- TmTiGe in P4/nmm: r2SCAN shear modulus 63 GPa, Young's modulus 156 GPa
- LiY2GaO(001) in P4/mmm: r2SCAN surface energy 1.33 J/m2
- MnRh2O4 in Fd-3m: HSE06 energy of formation -1.28 eV/atom
- Ag2ZrTeO6 in R-3: r2SCAN net moment 0.00 μB/atom
- HfNb2Mo(011) in Immm: r2SCAN surface energy 2.41 J/m2
- MgZn2O3 in Imm2: HSE06 calculated least direct gap 3.23 eV; vs experiment: MgZn2O3 (alloy, P63mc): band gap = 3.99 eV (film, optical transmission)
- TiSnSb in Fddd: PBEsol energy of formation -0.40 eV/atom
- SrCa2(CO3)3(0001) in P31c: r2SCAN surface energy 0.69 J/m2
- Rb3HTe in Pm-3m: diffusion Monte Carlo on cohesion (with LDA's fixed nodes, against r2SCAN+rVV10) correction by diffusion Monte Carlo to the cohesive energy -0.07 eV per atom
- CaB2C2 in I4/mcm: AFQMC on cohesion (against r2SCAN) correction by AFQMC to the cohesive energy -0.21 eV per atom
- VCoSb(100) in F-43m: r2SCAN surface energy 1.44 J/m2
- SbI(40-1) in C2/m: r2SCAN+rVV10 surface energy 0.16 J/m2